W4B (Cmcm) | r2SCAN | formation energy: -0.02 eV per atom
InTi3S6 (P-31m) | r2SCAN | formation energy: -1.38 eV per atom
Sc$_{4}$As$_{2}$S$_{3}$ (Cm, #8) | r²SCAN+rVV10 | formation energy: -1.91 eV per atom
Sc3TiMnP5 (P3m1) | r²SCAN+rVV10 | formation energy: -1.37 eV per atom
CoRhBi (I-4m2) | r²SCAN+rVV10 | formation energy: 0.26 eV per atom
iron indium hafnium oxide (FeInHf$_{2}$O$_{6}$) (P$\bar{1}$, #2) | r²SCAN+U | formation energy: -2.83 eV per atom
scandium manganese germanide (Sc$_{2}$Mn$_{3}$Ge) (Ama2, #40) | r2SCAN | formation energy: -0.37 eV per atom
NbP$_{2}$Se$_{7}$ (Cmce, #64) | r²SCAN+rVV10 | formation energy: -0.34 eV per atom
BaCr2Te4 (P21/m) | r2SCAN | formation energy: -0.91 eV per atom
Pt-Ga-Al compound PtGaAl (F$\bar{4}$3m, #216) | PBEsol | formation energy: -0.73 eV per atom
ZrNO4 (P-1) | r²SCAN+rVV10 | formation energy: -1.96 eV per atom
Ca$_{2}$SiO$_{4}$ (C2/m, #12) | r2SCAN | formation energy: -3.06 eV per atom; vs expt.: Ca2SiO4 (β, P21/c): formation enthalpy = -551.5 kcal/mol (298 K)
Fe-Co-Rh compound Fe$_{11}$Co$_{2}$Rh$_{3}$ (Pm$\bar{3}$m, #221) | r2SCAN | formation energy: -0.16 eV per atom
NbPTe$_{3}$Se (Cmmm, #65) | r²SCAN+rVV10 | formation energy: -0.28 eV per atom
La2Te3 (I-42d), no spin | r²SCAN+rVV10 | formation energy: -1.87 eV per atom; vs expt.: La2Te3 (I-43d): formation enthalpy = -724 kJ/mol, or -1.5 eV/atom (298 K)
ZnIn2SnSb4 (I-4) | r²SCAN+rVV10 | formation energy: -0.14 eV per atom
yttrium titanium boride (Y$_{2}$Ti$_{3}$B$_{2}$) (P2$_{1}$/c, #14) | r2SCAN | formation energy: -0.45 eV per atom
Al2MoO6 (P1) | r2SCAN | formation energy: -2.65 eV per atom
titanium aluminum phosphide (Ti$_{3}$AlP$_{4}$) (P$\bar{3}$m1, #164) | r²SCAN+rVV10 | formation energy: -1.08 eV per atom
BaSrCrRuO$_{6}$ (P6$_{3}$mc, #186) | r2SCAN | formation energy: -2.34 eV per atom
Sc-Ti-Mn compound Sc$_{2}$TiMn (Fm$\bar{3}$m, #225) | r2SCAN | formation energy: 0.00 eV per atom
magnesium bismuth arsenide (Mg$_{6}$Bi$_{3}$As) (Ia$\bar{3}$, #206) | r2SCAN | formation energy: -0.42 eV per atom
Hf-Ti-Co-Pd compound Hf$_{2}$Ti$_{3}$Co$_{2}$Pd$_{13}$ (P4/mmm, #123) | r2SCAN | formation energy: -0.64 eV per atom
GeS$_{2}$ (C2, #5) | HSE06 | formation energy: -0.38 eV per atom; vs expt.: GeS2 (P21/c): formation enthalpy = -125 kJ/mol (at 298 K, by fluorine bomb calorimetry)
Sr2ZrSe4 (P21/c) | r2SCAN | formation energy: -1.98 eV per atom
hexagonal GaTe (P63/mmc), no spin | r²SCAN+rVV10 | formation energy: -0.41 eV per atom; vs expt.: GaTe (C2/m): formation enthalpy = -78.8 kJ/mol (298 K, calorimetry)
NbFe2 (P6222) | r²SCAN+rVV10 | formation energy: 0.20 eV per atom; vs expt.: NbFe2 (P63/mmc): formation enthalpy = -14.7 kcal/mol, or -0.212 eV/atom (298 K)
Ba$_{4}$Sb$_{2}$O$_{9}$ (P2$_{1}$/c, #14) | r2SCAN | formation energy: -2.46 eV per atom
copper tin arsenide (CuSn$_{3}$As$_{5}$) (P1, #1) | r²SCAN+rVV10 | formation energy: -0.06 eV per atom
Sr$_{3}$BiMn$_{2}$Ti$_{2}$O$_{12}$ (Cc, #9) | r2SCAN | formation energy: -2.79 eV per atom
In-Al-Sn compound InAlSn (Imm2, #44) | r2SCAN | formation energy: 0.22 eV per atom
strontium gallium oxide (Sr$_{3}$GaO$_{2}$) (Pmmn, #59) | r2SCAN | formation energy: -2.09 eV per atom